With DFT (PBE), we obtain for cubic PtHg4 (Im-3m) a ΔH_f of -0.13 eV atom⁻¹. In experiments on it, the formation enthalpy is -82 kJ/mol (quoted).